Simulation summary

DFT (r2SCAN) predicts that the O_i⁰ defect in ordered Si0.5Ge2.5N4 (I-4) (supercell of 28 atoms) has a computed widest gap near the Fermi level of 2.406 eV and a computed gap between filled and empty levels of 2.406 eV. DFT (r2SCAN) gives the V_O⁰ defect (site 3 of 4) in mullite-type Al4Bi2O9 (supercell of 30 atoms) a computed widest gap near the Fermi level of 1.827 eV and a computed gap between filled and empty levels of 1.827 eV. PBE+D4 predicts that the V_In⁰ defect in InKTe2 (I4/mcm) (supercell of 32 atoms) has a computed widest gap near the Fermi level of 1.200 eV and a computed gap between filled and empty levels of 0.000 eV. DFT (LDA) gives a neutral H interstitial in 3C-SiC (F-43m) (54-atom cell) a computed widest gap near the Fermi level of 1.339 eV and a computed gap between filled and empty levels of 0.000 eV. Experiment gives undoped SiC (3C, F-43m) a band gap of 2.4 eV (300 K). DFT (r2SCAN) predicts that Ge3Si5 (Pm) has a computed widest gap near the Fermi level of 0.622 eV and a computed gap between filled and empty levels of 0.622 eV. HSEsol predicts that a substitutional vanadium impurity at the titanium site in STO (P4/mmm) (biaxial ε∥ = +1.5% on (001), 16.7% V) (remark: doubtful) has a computed widest gap near the Fermi level of 2.085 eV. In experiments on undoped SrTiO3 (Pm-3m), the band gap is 3.2 eV (powder, photoelectrochemical photocurrent spectrum). DFT-PBE predicts that Sb substituting for Te in rock-salt SrTe (Fm-3m) (1 in 16) has a computed widest gap near the Fermi level of 1.468 eV and a computed gap between filled and empty levels of 0.000 eV. When undoped SrTe (Fm-3m) is measured, the smallest direct gap is 3.6 eV (optical spectroscopy). r²SCAN+D4 gives In3P2As (P3m1) a computed widest gap near the Fermi level of 0.668 eV and a computed gap between filled and empty levels of 0.668 eV. hybrid DFT (HSE06) gives the V_Na⁰ defect (site 4 of 4) in ordered NaMgSb0.75P0.25 (Cm) (supercell of 48 atoms) a computed widest gap near the Fermi level of 1.016 eV, a computed gap between filled and empty levels of 0.000 eV and a largest spin moment on one atom of 0.082 μB. DFT (r2SCAN) gives Al substituting for Ge in GeSi7 (R3m) (1 in 4) a computed widest gap near the Fermi level of 0.450 eV and a computed gap between filled and empty levels of 0.000 eV. DFT-PBE predicts that ordered W0.5Mo0.5STe (P3m1) has a computed widest gap near the Fermi level of 0.480 eV and a computed gap between filled and empty levels of 0.480 eV. HSE06@PBE predicts that the Cd_Te⁰ defect (site 3 of 3) in ordered CdSe0.4Te0.6 (Cm) (supercell of 30 atoms) (remark: doubtful) has a computed widest gap near the Fermi level of 0.734 eV. When undoped CdSe0.4Te0.6 (alloy) is measured, the band gap is 1.32 eV (minimum of gap versus composition). DFT-PBE gives the N_O defect in quartz (silicon dioxide) (P3121) (1 out of 18) a computed widest gap near the Fermi level of 3.883 eV and a computed gap between filled and empty levels of 0.861 eV. When undoped SiO2 (quartz, P3121) is measured, the band gap is 9.0 eV (approximate). PBEsol0 gives Na3Cl2I (P-3m1) a computed widest gap near the Fermi level of 4.617 eV and a computed gap between filled and empty levels of 4.617 eV. DFT (r2SCAN) predicts that the V_W⁰ defect (4-fold site) in sodium indium tungstate (P2) (supercell of 24 atoms) has a computed widest gap near the Fermi level of 3.228 eV and a computed gap between filled and empty levels of 3.228 eV. DFT-PBEsol predicts that BiNbLi2O6 (R-3) has a computed widest gap near the Fermi level of 1.292 eV and a computed gap between filled and empty levels of 1.292 eV. WC predicts that ordered Mg0.5Zn0.5O (Pmc21) has a computed widest gap near the Fermi level of 2.098 eV and a computed gap between filled and empty levels of 2.098 eV. Experiment gives Mg0.5Zn0.5O (alloy) a band gap of 4.5 eV (film). hybrid DFT (HSE06) gives ThO2 (Fm-3m) a computed widest gap near the Fermi level of 6.117 eV and a computed gap between filled and empty levels of 6.117 eV. In experiments on ThO2 (Fm-3m), the band gap is 5.4 eV (fluorite (cubic), single crystal, spectroscopic ellipsometry). rev-vdW-DF2 predicts that ScInN2 (P3m1) has a computed widest gap near the Fermi level of 1.377 eV and a computed gap between filled and empty levels of 1.377 eV. HSE06@PBE predicts that the Ga_In defect in AlIn2P3 (I-4m2) (1 out of 10) has a computed widest gap near the Fermi level of 2.162 eV and a computed gap between filled and empty levels of 2.162 eV. hybrid DFT (HSE06) gives lead scandium niobate (Amm2) a computed widest gap near the Fermi level of 3.745 eV and a computed gap between filled and empty levels of 3.745 eV. In the lab, Pb2ScNbO6 (alloy, Pm-3m) shows a band gap of 3.2 eV (optical absorption edge). DFT-PBEsol gives Fe substituting for Ga in GaAl3N4 (P3m1) (1 in 4) a computed widest gap near the Fermi level of 0.549 eV and a computed gap between filled and empty levels of 0.549 eV. Experiment gives Al0.75Ga0.25N (alloy, wurtzite, P63mc) a band gap of 5.25 eV (film, 300 K, deep-UV photoluminescence). hybrid DFT (HSE06) predicts that Ti2Si3C5 (R3m) has a computed widest gap near the Fermi level of 2.072 eV and a computed gap between filled and empty levels of 2.072 eV. AM05 predicts that the Te_I defect in Mg2AsI (P3m1) (-0.75% biaxial strain in the (0001) plane (indexed on the ordered cell), 25% Te doping) has a computed widest gap near the Fermi level of 1.243 eV and a computed gap between filled and empty levels of 0.000 eV. HSE06@PBE predicts that a neutral Si-on-Zr antisite in ZrSiO4 (I41/amd) (36-atom cell) has a computed widest gap near the Fermi level of 5.567 eV and a computed gap between filled and empty levels of 5.567 eV. Measurements on undoped ZrSiO4 (body-centred tetragonal, I41/amd) find a band gap of 6.5 eV (approximate experimental value). HSE06@PBE gives ordered W0.5Mo0.5S0.5Se1.5 (P3m1) a computed widest gap near the Fermi level of 1.306 eV and a computed gap between filled and empty levels of 1.306 eV. AM05 predicts that a neutral F interstitial in wurtzite GaAs (P63mc) (36-atom cell) has a computed widest gap near the Fermi level of 0.383 eV and a computed gap between filled and empty levels of 0.000 eV. Measurements on undoped GaAs (F-43m) find a band gap of 1.43 eV (bulk). HSE06@PBE gives Pb substituting for Li in Li6CaCl8 (Fm-3m) (1 in 12) a computed widest gap near the Fermi level of 3.220 eV, a computed gap between filled and empty levels of 1.337 eV, a net spin moment of the cell of 1 μB and a largest spin moment on one atom of 0.186 μB. rev-vdW-DF2 predicts that rhenium nitride tetrachloride (I4) has a computed widest gap near the Fermi level of 1.190 eV and a computed gap between filled and empty levels of 0.847 eV. r²SCAN+rVV10 gives the Si_Ga defect (next to 1 Ga and 3 Se) in ordered In0.25Ga0.75Te0.25Se0.75 (P3m1) (1 out of 12) a computed widest gap near the Fermi level of 0.553 eV and a computed gap between filled and empty levels of 0.000 eV. mBJ predicts that a neutral O interstitial in MgSn3Zn2O6 (Pm) (24-atom cell) has a computed widest gap near the Fermi level of 1.900 eV and a computed gap between filled and empty levels of 1.900 eV. HSE06@PBE predicts that MgCdTe2 (P3m1) has a computed widest gap near the Fermi level of 2.178 eV and a computed gap between filled and empty levels of 2.178 eV.